Calculated properties

LiInMo₂O₈ [C2/c]
functional: GGA-PBEsol
formation energy: -1.99 eV per atom

YCBr [C2/m]
functional: vdW-DF-cx
formation energy: -1.18 eV per atom

NaAgO₂ [C2/m]
functional: r²SCAN
formation energy: -0.79 eV per atom

CaThIr [P21/m]
functional: r2SCAN+rVV10
formation energy: -0.63 eV per atom

ScMnCoSi₂ [I-4m2]
functional: r²SCAN
formation energy: -0.62 eV per atom

Zn2ScO2N [R3m]
functional: HSE06+D3
formation energy: -1.82 eV per atom

CsPbI3 [P4/mmm]
functional: r2SCAN+rVV10
formation energy: -1.11 eV per atom
observed: CsPbI3 (Pnma): formation enthalpy = -538.9 kJ/mol (solution calorimetry in DMSO)

Tl2Cu2SiS4 [C2/c]
functional: r2SCAN+rVV10
formation energy: -0.48 eV per atom

Rb₂TiF₆ [P-3m1]
functional: r2SCAN+rVV10
formation energy: -3.58 eV per atom

B19 VPt, spin-unpolarized
functional: r2SCAN+rVV10
formation energy: -0.60 eV per atom

Y₃Ta₂Si₃ [P6₃/mcm]
functional: r²SCAN
formation energy: -0.60 eV per atom

ScPS [Cmce]
functional: r²SCAN
formation energy: -1.57 eV per atom

RbAu4Sn5 [P-6m2]
functional: r²SCAN
formation energy: -0.17 eV per atom

NaBaMgAg [P4/nmm]
functional: r²SCAN
formation energy: -0.15 eV per atom

LaCuBi₂ [Cmcm]
functional: r²SCAN
formation energy: -0.44 eV per atom

LaIr3 [Pm-3m]
functional: GGA-PBE
formation energy: -0.11 eV per atom

Co₂BeSi [Fm-3m]
functional: GGA-PBEsol
formation energy: -0.67 eV per atom

NaGaSiTe₄ [I-4]
functional: r2SCAN+rVV10
formation energy: -0.35 eV per atom

GeSi6C7 [Cmc21]
functional: r²SCAN
formation energy: -0.19 eV per atom

Ti₂Ir [I4/mmm]
functional: GGA-PBE
formation energy: -0.71 eV per atom

IF5 [Cm]
functional: vdW-DF-cx
formation energy: -1.64 eV per atom

Sc₂BI₂ [R-3m]
functional: optB86b-vdW
formation energy: -0.79 eV per atom

SrIF [Pnma]
functional: r²SCAN
formation energy: -3.10 eV per atom

La3Mg2Sb3O14 [Cm]
functional: r²SCAN
formation energy: -2.68 eV per atom